Q: What does LDA give for In4PSb3 (space group R3m)?
A: The volume is 31.4 Å³/atom.

Task: estimate the r2SCAN result for CsRbNa2Se2 (space group P4mm).
Answer: conduction-band effective mass 0.27 m₀

Task: estimate the LDA result for GaAl₅PAs₅ (space group P3m1, trigonal).
Answer: volume 22.2 Å³/atom

Q: What does AM05 give for Ba2Pd (space group I4/mmm) (remark: without LO-TO splitting)?
A: The highest optical phonon frequency at Γ is 100 cm-1.

Q: What does PBEsol give for Ag₂Al₂S₃Se (space group C2, monoclinic)?
A: The theoretical energy gap is 1.62 eV.

Q: What does PBEsol give for InNbO4 (space group P2/c)?
A: The bulk modulus is 174 GPa.
As measured, InNbO4 (P2/c) has a bulk modulus of 179 GPa (wolframite).

Q: What does r2SCAN give for BaSiTeO₆ (space group P6̄c2, hexagonal)?
A: The E_form is -2.29 eV atom⁻¹.

Task: estimate the vdW-DF3-opt2 result for TiGeN2O (space group Cc).
Answer: theoretical E_g (direct) 2.750 eV

Task: estimate the r2SCAN+D3(BJ) result for GaSeI (space group C2/m) (on the lattice of AlSeI).
Answer: theoretical E_g (direct) 1.396 eV

Task: estimate the r2SCAN result for Rb₂AuH (space group R3̄m, rhombohedral).
Answer: E_form -0.24 eV atom⁻¹

Task: estimate the PBEsol result for niobium-germanium (space group Pm3̄m, cubic).
Answer: E_form -0.24 eV atom⁻¹

Task: estimate the MACE-MPA-0 (machine-learned potential) result for TaPd2In (space group P4/mmm).
Answer: bulk modulus 141 GPa

Q: What does LAK give for AlIn₃Te₄ (space group I422, tetragonal) (remark: doubtful: it includes the strain energy of another functional's geometry)?
A: The excess enthalpy over a mechanical mixture of I4/mcm InTe and I4/mcm AlTe is 128.1 meV per atom.

Q: What does HSE06 give for Sr₂IrRuFe₂Pb₄ (space group C222, orthorhombic)?
A: The theoretical energy gap is 0.00 eV.

Q: What does LAK give for delta-Pd₂Al₃ (space group P3̄m1, trigonal)?
A: The volume is 16.4 Å³/atom.

Q: What does PBEsol give for CrCoPd₂ (space group P4/mmm, tetragonal) (remark: doubtful)?
A: The volume is 13.1 Å³/atom.

Q: What does PBEsol give for Mg₂CuInS₄ (space group I4̄2m, tetragonal) (remark: doubtful)?
A: The average high-frequency dielectric constant is 6.271 and the long-wavelength index of refraction (isotropic average) is 2.504.

Task: estimate the PET-MAD-S 1.6 (machine-learned potential) result for Al₄GeHfO₁₀ (space group Amm2, orthorhombic) (P = 2.5 GPa).
Answer: volume 10.3 Å³/atom

Q: What does r2SCAN+rVV10 give for CsCl-type RhIn (space group Pm3̄m, cubic) (under biaxial strain of -3% in the (001) plane)?
A: The volume is 16.3 Å³/atom.
Experiment gives unstrained RhIn (Pm-3m) a volume of 16.32 Å³/atom (diffraction).

Task: estimate the HSE06 result for MgCuPd₂ (space group P4/mmm, tetragonal).
Answer: average band velocity magnitude at E_F 10.98 10⁵ m/s, Voigt–Reuss–Hill shear modulus 54.06 GPa, VRH-averaged elastic modulus E 141.4 GPa, elastic modulus C11 210.8 GPa, elastic modulus C12 55.90 GPa and elastic modulus C13 102.6 GPa

Task: estimate the PET-OMat-S (machine-learned potential) result for Ti₆AuAs₂ (space group P6̄2m, hexagonal).
Answer: volume 16.8 Å³/atom

Q: What does SevenNet-0+D3(BJ) (machine-learned potential) give for K2CdGeTe4 (space group I-4) (remark: doubtful: it relaxed to a cell whose proportions differ from the given one's by over 8%)?
A: The volume is 34.2 Å³/atom.

Q: What does PET-OMat-S (machine-learned potential) give for LiScSSe (space group P3m1, trigonal)?
A: The elastic modulus C44 is 3.46 GPa and the Voigt-Reuss-Hill Poisson ratio ν_VRH is 0.367.

Q: What does r2SCAN give for Sn₂Ge₇Si₃ (space group P3m1, trigonal) (remark: without LO-TO splitting)?
A: The highest optical phonon frequency at Γ is 452 cm-1.

Task: estimate the WC result for MgCu₅ (space group P6/mmm, hexagonal).
Answer: electronic density of states near the Fermi level (within about 0.2 eV) 0.338 states/eV per atom

Task: estimate the r2SCAN result for Sc₃Ru₂Ir (space group P4/mmm, tetragonal).
Answer: electronic density of states near the Fermi level (within about 0.2 eV) 0.533 states/eV per atom, ħω_p,c 6.579 eV, mean ρ_0 × λ over crystal directions 8.571 10⁻¹⁶ Ω m², basal-plane ρλ 8.370 10⁻¹⁶ Ω m² and (ρλ)_c 9.005 10⁻¹⁶ Ω m²

Q: What does AFQMC give for PbH₂CdO₂Cl₂ (space group P3m1, trigonal)?
A: The cohesion energy is 3.361 eV atom⁻¹.

Task: estimate the optB86b-vdW result for L12 PtPd₃ (-3% biaxial strain in (001), no Poisson relaxation) (remark: without LO-TO splitting).
Answer: highest optical phonon frequency at Γ 253 cm-1

Task: estimate the AM05 result for FeIr₃ (space group Fmmm, orthorhombic).
Answer: magnetic moment 0.66 Bohr magnetons per atom

Q: What does PBEsol give for InTaSe4 (space group P2/c) (+1% uniaxial strain along [100])?
A: The electronic density of states near the Fermi level (within about 0.4 eV) is 0.228 states/eV per atom, the strain energy is 0.307 meV per atom and the σ_uniaxial (tensile > 0) is 0.455 GPa.

Task: estimate the TPSS result for FrRbAg₂Te₂ (space group P3̄m1, trigonal) (P = 3 GPa).
Answer: volume 33.3 Å³/atom

Q: What does AM05 give for BeMgZn2S4 (space group P-42m) (-1.5% biaxial strain in the (100) plane)?
A: The strain energy is 2.900 meV per atom and the average in-plane stress (σ_xx + σ_yy)/2 (tensile > 0) is -1.486 GPa.